DFT results

Crystal  Space group  System  Method  Remark  Result  expt.
hexagonal NbNaO2  P-6m2  -  RPA@r²SCAN  -  energy of formation -2.36 eV per atom  -
orthorhombic CuV2  Fmmm  +2.4% (001) biaxial strain, out-of-plane dimension fixed  WC  doubtful: the k-mesh, or the interpolation on it, may be too coarse  density of states within about 0.2 eV of the Fermi level 0.872 states/eV per atom  -
hexagonal GaAu2Mg  P6_3/mmc  -  SevenNet-l3i5 (machine-learned potential)  -  volume 18.9 Å³ per atom  volume 17.91 Å³/atom (297 K, diffraction)
Cr8Ir  I4/mmm  -1.5% uniaxial strain along [001]  r2SCAN meta-GGA  doubtful  energy relative to the unstrained cell 3.624 meV/atom  -
monoclinic Ni3Pt4RuSi4  Pm  -  r2SCAN meta-GGA  -  mean distance from the Ru site to its 5 nearest neighbours 2.503 Å  -
tetragonal Co4TiGe3  I4/mmm  under 9 GPa  mBEEF  -  net moment 0.47 μB per atom  -
cubic FeNi  Pm-3m  -  r2SCAN meta-GGA  -  density of states within about 0.2 eV of the Fermi level 1.317 states/eV per atom; spin polarisation near the Fermi level -77.64 %; largest spin moment on one atom 3.114 μB  Fe0.5Ni0.5 (alloy, Fm-3m): ordered moment 2.6 μB (for Fe, neutron diffraction and magnetometry)
tetragonal Zn3TiZr2  P4/mmm  -  DFT (PBEsol)  -  elastic constant C33 153.0 GPa; elastic constant C44 86.24 GPa; Poisson's ratio (Hill average) 0.313; longitudinal speed of sound in a polycrystal 5.200 km/s; transverse speed of sound in a polycrystal 2.714 km/s; elastic Debye temperature 352.7 K  -
rhombohedral HfTiN2  R-3m  under 8 GPa  r2SCAN meta-GGA  -  change in volume -2.687 %  -
rhombohedral Mn4Pt3  R3  -  r2SCAN meta-GGA  not the ground state  energy of formation -0.44 eV per atom  -
tetragonal Cu7Ni  I4/mmm  -  EAM (force field)  -  bulk modulus 136 GPa  -
tetragonal ZnNi9P2  P4/mmm  -  SevenNet-0 (machine-learned potential)  without LO-TO splitting  top optical phonon 289 cm⁻¹  -
Ni8N  P42/mnm  -  DFT (PBEsol)  -  volume 10.0 Å³ per atom  -
KVSe2O8  C2/m  -  rMGGAC  -  net moment 0.17 μB per atom  -
Pb4Sn3S6Se  Cm  -  PET-OMAD-S (machine-learned potential)  -  energy of formation -0.51 eV per atom  -
AuCoCl3  Cmc21  on the lattice of AgCoCl3  HSE06+D3(BJ)  -  calculated band gap 2.81 eV  -